Compound & Space group & System & Functional & Remark & Result & measured \\
\hline
copper indium aluminum oxide (Cu3In2AlO6) & C2/m, No. 12 & - & LDA & - & calculated minimum direct band gap 0.665 eV & - \\
NbSiC2 & P63mc & - & PET-OMat-S (machine-learned potential) & - & formation energy 0.1 eV atom⁻¹ & - \\
La2NiIn5Ga5 intermetallic & I-4m2, No. 119 & +1.6% equibiaxial strain in (001) & r2SCAN & - & mean density of states in a window of roughly ±0.4 eV centred on E_F 0.325 states/eV per atom & - \\
cubic antiperovskite Ca3AsN & - & - & SevenNet-l3i5 (machine-learned potential) & - & bulk modulus K 53 GPa & - \\
hafnium niobium titanium oxide (HfNbTi2O8) & Cmm2, No. 35 & at a pressure of 2.5 GPa & PBEsol & - & distance from oxygen to the furthest atom in its first coordination sphere 2.064 Å; (V − V_0)/V_0 -1.087 % & - \\
epsilon-Ag3Sn & - & -1.5% equibiaxial strain in (001) & PBE & - & unit cell dimension a 4.815 Å; b lattice parameter 5.998 Å; length of lattice vector c 5.346 Å; ρ 9.514 g/cm^3; mean nearest-neighbour (NN) spacing 2.969 Å; min. Sn–1NN distance 2.986 Å & Ag3Sn (Pmmn): a = 2.99, c = 4.81 Å (on the paper's own axes); unstrained Ag3Sn (Pmmn): density 9.83 g/cm³ (aged filings) \\
cesium silver iron fluoride (Cs2AgFeF6) & P-3m1, No. 164 & - & PBE+U & - & magnetic moment per atom 0.2 Bohr magnetons per atom & - \\
shcherbinaite (V2O5) & - & -3.6% equibiaxial strain in (001) & r2SCAN & - & calculated band-gap energy 2.3 eV & unstrained V2O5 (orthorhombic, Pmmn): optical gap 2.2 eV (single crystal, optical absorption edge) \\
copper indium scandium oxide (Cu4In3ScO8) & P2/m, No. 10 & - & MACE-MPA-0 (machine-learned potential) & - & lowest zone-centre optic mode frequency (negative when imaginary) 33.39 cm^-1 & - \\
lead tin oxide (PbSnO3) & P4mm, No. 99 & - & GW (G0W0@PBE) & - & calculated band-gap energy 2.6 eV & PbSnO3 (Fd-3m): band gap 2.8 eV (powder, UV-vis diffuse reflectance) \\
polar orthorhombic HfO2 & Pca21, No. 29 & at a pressure of 10 GPa & PBEsol & - & mean atomic volume 10 Å^3/atom & HfO2 (P21/c) at ambient pressure: volume 11.53 Å³/atom (diffraction) \\
NiFe & C2/m & +3% uniaxial strain along [010], other dimensions held & PW91 & - & magnetic moment per atom 1.6 Bohr magnetons per atom & unstrained Fe0.5Ni0.5 (alloy, Fm-3m): saturation moment per atom 1.56 μB (single crystal, 300 K, disordered, volume magnetization) \\
CuAu-type NaBi & - & at a pressure of 1.5 GPa & CHGNet 0.3.0 (machine-learned potential) & without LO-TO splitting & ω_max(Γ) 131 cm^-1 & - \\
titanium yttrium scandium oxide (TiYSc2O6) & R32, No. 155 & - & PBE & - & formation energy -3.2 eV atom⁻¹ & - \\
ordered Mg0.75Zn0.25O & P4/mmm, No. 123 & - & revTPSS & doubtful: it includes the strain energy of another functional's geometry & total-energy difference E − E_P3m1 -106.1 meV atom⁻¹ & - \\
Y4AsO4Cl & P2/m, No. 10 & uniaxially strained by +1% along [010] & PBE & doubtful & hole eff. mass (directional harmonic avg.) 0.745 m_e & - \\
YPt2Sn2 intermetallic & I4/mmm, No. 139 & - & PET-OMat-S (machine-learned potential) & - & lowest zone-centre optic mode frequency (negative when imaginary) -50.63 cm^-1 & - \\
rubidium copper scandium nitride (RbCuScN2) & P-4m2, No. 115 & - & PBEsol & - & calculated band-gap energy 0.0 eV & - \\
ordered Sn0.6Ge0.4 & P4/mbm, No. 127 & uniaxially strained by +1% along [110] & LDA & - & mean density of states in a window of roughly ±0.2 eV centred on E_F 0.471 states/eV per atom; E(ε) − E(0) 0.381 meV atom⁻¹; tension-positive uniaxial stress 0.438 GPa & - \\
lanthanum iron oxide (LaFeO3) & Imma, No. 74 & - & TPSS & - & magnetic moment per atom 0.6 Bohr magnetons per atom & LaFeO3 (orthorhombic perovskite, Pnma): saturation moment per atom 0.0088 μB (single crystal, in a saturating field, weak ferromagnetic moment of canted antiferromagnet) \\
strontium magnesium nitride (SrMg2N2) & P-3m1, No. 164 & -1.2% equibiaxial strain in (0001) & PBE & - & low-frequency dielectric constant 19 & - \\
V4Ni4Si5P2 & I4/mmm, No. 139 & - & PBE & - & formation energy -0.5 eV atom⁻¹ & - \\
Fe2Co2PdNi3 & Pmm2 & - & MACE-MPA-0 (machine-learned potential) & - & lowest zone-centre optic mode frequency (negative when imaginary) 129.6 cm^-1 & - \\
magnesium cobalt oxide (MgCo3O4) & Pmm2, No. 25 & at a pressure of 10 GPa & PBEsol & - & mean atomic volume 10 Å^3/atom & - \\